DFT-HSE06 gives orthorhombic La₃GaO₆ (Cmc2₁, No. 36) a theoretical Eg of 5.48 eV.
DFT-r2SCAN gives the wolframite InTaO₄(010) surface (P2/c, No. 13) an ionisation energy of 7.30 eV.
rev-vdW-DF2 predicts that tetragonal PaSb₂ (P4/nmm, No. 129) has a V/N of 27.1 Å^3/atom.
PBEsol+DMFT at 600 K predicts that wurtzite MnO (P6₃mc, No. 186) has a DMFT magnetic-ion character of the band-edge states (lesser of the two edge values, 0 if there is no gap or a broad band defines it) of 0.00 % and an average long-lived magnetic moment of the Mn atoms from DMFT of 4.80 μ_B.
G0W0 from r2SCAN gives monoclinic Al₄HfO₈ (C2/m, No. 12) a theoretical difference between the direct and fundamental G0W0 band gaps without excitonic effects of 0.06 eV.
r2SCAN with independent particles and HSE06's gap, at long wavelengths predicts that Na3BiO4 (P2/c) (gap: HSE06, wavelength: 589, thickness: 500) has a long-wavelength refractive index (IPA) of 1.92 and an independent-particle birefringence Δn in the long-wavelength limit of 0.085.
DFT-r2SCAN gives the monoclinic K₂ZrGe₂O₇(101̄) surface (C2/c, No. 15) a γ_surf of 0.86 J m-2.
diffusion Monte Carlo on cohesion (with LDA's fixed nodes) predicts that monoclinic SrZrSi₂O₇ (P2₁/c, No. 14) has a diffusion Monte Carlo cohesive energy of 6.636 eV atom⁻¹.
DFT-r2SCAN gives orthorhombic GdNi₂Ga (Pmma, No. 51) a B0 of 104 GPa.
DFT-r2SCAN gives the (110) surface of ScTi2Ga4 (I4/mmm) a γ_surf of 1.61 J m-2.
DFT-r2SCAN predicts that alpha-B₂O₃ (P3₁21, No. 152) has a V/N of 9.1 Å^3/atom. Experiment gives it a volume of 9.05 Å³/atom (diffraction).
G0W0 from r2SCAN, before the exciton gives triclinic C₂₀H₄B₂F₁₀ (P1̄, No. 2) a one-shot GW bandgap before subtracting the exciton binding energy of 4.12 eV.
derived from diffusion Monte Carlo on cohesion (with LDA's fixed nodes) and from the RPA on formation and cohesion (on r2SCAN's orbitals) gives C6H6O8N4 (P21/c) a RPA underestimate of E_coh of 0.25 eV atom⁻¹.
DFT-r2SCAN gives trigonal SnSiTe₃ (P3̄1m, No. 162) a V/N of 33.0 Å^3/atom.
DFT-r2SCAN gives the antiperovskite Fe₃NiN(110) surface a γ_surf of 1.88 J m-2.
DFT-r2SCAN predicts that cubic In₃CrO₆ (Ia3̄, No. 206) has a site magnetic moment (max.) of 2.49 μ_B, a saturation magnetization of 0.00 T and an energy of the lowest non-ferromagnetic order relative to the ferromagnetic state of -3 meV per magnetic atom.
DFT-HSE06 gives orthorhombic SrPbMnS₄ (Fdd2, No. 43) a theoretical minimum direct band gap of 1.95 eV.
DFT-r2SCAN predicts that trigonal Na₃V₃O₈ (P3̄m1, No. 164) has a V/N of 12.5 Å^3/atom.
r2SCAN+U predicts that LiCuPO4 (I-4) has a magnetization M of 0.14 μB per atom.
DFT-r2SCAN gives tetragonal Be₄Te₃Se (P4̄m2, No. 115) a formation energy from the elements of -0.56 eV atom⁻¹.
DFT-r2SCAN gives orthorhombic Th₃Co₂Tl₂ (Cmmm, No. 65) a mass density of 12.12 g/cm^3, an energy relative to the most stable decomposition products of -3 meV atom⁻¹, a cohesion energy of 4.71 eV atom⁻¹ and a DOS at EF of 0.75 per eV per atom.
DFT-r2SCAN predicts that trigonal MnFe₄Ga (P3̄m1, No. 164) has a formation energy from the elements of -0.06 eV atom⁻¹.
PBEsol+DMFT at 600 K, paramagnetic predicts that orthorhombic Ti₃CN₂ (Immm, No. 71) has a DMFT mass enhancement of 1.14, a DMFT electronic specific heat coefficient per formula unit of 5.9 mJ/(mol K²), an instantaneous on-site magnetic moment m_inst (DMFT) of 1.448 μ_B, a long-time μ_loc (DMFT) of 0.07 μ_B and an energy gap from paramagnetic DMFT of 0.0 eV.
G0W0 from HSE06 predicts that trigonal MgZn₄Te₅ (P3m1, No. 156) has a lowest direct QP gap from one-shot GW starting from HSE06 of 2.77 eV and a smallest vertical gap relative to the band gap Eg, both from HSE06-based G₀W₀ of 0.00 eV.